| formula | symmetry | case | theory | remark | result | experimental value |
|---|---|---|---|---|---|---|
| ThPd2Si2 | #139 | - | AM05 | - | average DOS within approximately ±0.2 eV of the Fermi level 0.449 states/eV per atom | - |
| AgInOS | #156 | at 1 GPa | PW91 | - | average DOS within approximately ±0.2 eV of the Fermi level 0.421 states/eV per atom; avg. Fermi velocity v_F 2.757 10⁵ m/s | - |
| Zr2Ni2Ge3Si | #6 | +5.4% shear strain between [100] and [010] | PW91 | - | average DOS within approximately ±0.2 eV of the Fermi level 0.321 states/eV per atom | - |
| TiSnSe4 | #10 | -3% biaxial strain in the (100) plane | PBE+D3(BJ) | - | average DOS within approximately ±0.2 eV of the Fermi level 0.251 states/eV per atom; E_strain 13.53 meV atom⁻¹; mean biaxial stress (tension positive) -3.189 GPa | - |
| InGa4PSb4 | #160 | +3% biaxial strain in the (10-10) plane, other dimensions held | PBEsol | - | average DOS within approximately ±0.2 eV of the Fermi level 0.083 states/eV per atom; E_strain 17.95 meV atom⁻¹; mean biaxial stress (tension positive) 3.271 GPa | - |
| TiNiCd | P-62m | - | optB86b-vdW | - | average DOS within approximately ±0.2 eV of the Fermi level 1.063 states/eV per atom | - |
| ZrTaSiGe | #25 | - | PBEsol | - | average DOS within approximately ±0.2 eV of the Fermi level 0.433 states/eV per atom | - |
| CdSnS2 | P4mm | at 1 GPa | LDA | - | average DOS within approximately ±0.2 eV of the Fermi level 0.242 states/eV per atom; avg. Fermi velocity v_F 4.620 10⁵ m/s | - |
| CoAg | P-6m2 | -1% uniaxial strain along [11-20] | PW91 | - | average DOS within approximately ±0.2 eV of the Fermi level 0.977 states/eV per atom; avg. Fermi velocity v_F 3.442 10⁵ m/s; spin polarization around the Fermi energy -69.45 %; largest on-site spin moment 1.831 Bohr magnetons | - |
| Fe2O3 | R-3c | -3% biaxial strain in the (0001) plane, other dimensions held | revPBE | - | average DOS within approximately ±0.2 eV of the Fermi level 0.739 states/eV per atom; spin polarization around the Fermi energy -99.81 %; largest on-site spin moment 0.852 Bohr magnetons | unstrained Fe2O3 (α, R-3c): ordered moment = 4.9 μB (for Fe) |
| Si3C2Ge | I-4m2 | - | PBE | - | average DOS within approximately ±0.2 eV of the Fermi level 0.154 states/eV per atom | - |
| ordered Sn0.5Ge1.5Pb | #119 | - | PBE+D3(BJ) | - | average DOS within approximately ±0.2 eV of the Fermi level 0.159 states/eV per atom | - |
| AuBiSe2 | P3m1 | - | PBEsol | - | average DOS within approximately ±0.2 eV of the Fermi level 0.259 states/eV per atom; avg. Fermi velocity v_F 4.457 10⁵ m/s | - |
| WRe3 | #123 | - | PBEsol | - | average DOS within approximately ±0.2 eV of the Fermi level 0.911 states/eV per atom; G_Hill 127.9 GPa; polycrystalline Young's modulus (Hill) 344.0 GPa; single-crystal elastic constant C11 566.5 GPa; single-crystal elastic constant C12 217.5 GPa; single-crystal elastic constant C13 319.7 GPa | - |
| VFe | #221 | -0.5% biaxial strain in the (001) plane | PBEsol | - | average DOS within approximately ±0.2 eV of the Fermi level 1.337 states/eV per atom; avg. Fermi velocity v_F 2.802 10⁵ m/s; spin polarization around the Fermi energy 62.22 %; largest on-site spin moment 0.912 Bohr magnetons; E_strain 0.339 meV atom⁻¹; mean biaxial stress (tension positive) -0.959 GPa | unstrained VFe (CsCl type, ordered, Pm-3m): ordered moment = 1.14 μB (for Fe, approximate, derived from sublattice moments of 80% ordered sample) |
| fluorite-type AuGa2 | - | - | PBEsol | - | average DOS within approximately ±0.2 eV of the Fermi level 0.307 states/eV per atom; avg. Fermi velocity v_F 11.24 10⁵ m/s; G_Hill 19.76 GPa; polycrystalline Young's modulus (Hill) 55.16 GPa; single-crystal elastic constant C11 104.9 GPa; single-crystal elastic constant C12 80.10 GPa | - |
| Ni6BSi2 | #189 | +1.6% biaxial strain in the (10-10) plane | PBEsol | - | average DOS within approximately ±0.2 eV of the Fermi level 0.444 states/eV per atom; E_strain 4.415 meV atom⁻¹; mean biaxial stress (tension positive) 4.597 GPa | - |
| ordered Cd0.5Zn0.5Bi2 | #22 | - | PBE | doubtful | average DOS within approximately ±0.2 eV of the Fermi level 0.156 states/eV per atom | - |
| beta-mercury | - | - | rev-vdW-DF2 | - | average DOS within approximately ±0.2 eV of the Fermi level 0.204 states/eV per atom; avg. Fermi velocity v_F 10.63 10⁵ m/s | - |
| Si3CGe2 | #44 | -2% uniaxial strain along [010] | PBE | - | average DOS within approximately ±0.2 eV of the Fermi level 0.081 states/eV per atom; E_strain 4.503 meV atom⁻¹; uniaxial tensile stress (negative in compression) -4.077 GPa | - |
| 3R-tantalum diselenide | #160 | started as R3m (form 1) | PBE+D3(BJ) | - | average DOS within approximately ±0.2 eV of the Fermi level 0.784 states/eV per atom; avg. Fermi velocity v_F 2.760 10⁵ m/s; ħω_p (directional average) 2.915 eV; free-carrier plasma energy in the ab plane 3.452 eV; bare c-axis plasma frequency ω_p,c 1.290 eV; orientation-averaged ρλ product 17.10 10⁻¹⁶ Ω m² | TaSe2 (P63/mmc): plasma energy = 0.746 eV (along c, from the spectral weight below 2,000 cm⁻¹, by infrared reflectivity, on a single crystal) |
| HfNbTi2Si4 | Pmmm | +1.5% biaxial strain in the (100) plane | PBEsol | - | average DOS within approximately ±0.2 eV of the Fermi level 0.563 states/eV per atom; E_strain 3.947 meV atom⁻¹; mean biaxial stress (tension positive) 2.957 GPa | - |
| WZrS3Se | P3m1 | - | GFN1-xTB (tight binding) | doubtful: it relaxed to a cell whose proportions differ from the given one's by over 8% | average DOS within approximately ±0.2 eV of the Fermi level 0.196 states/eV per atom | - |
| CeYCo4Si4 | #12 | -2% biaxial strain in the (001) plane | rVV10 | doubtful | average DOS within approximately ±0.2 eV of the Fermi level 0.799 states/eV per atom | - |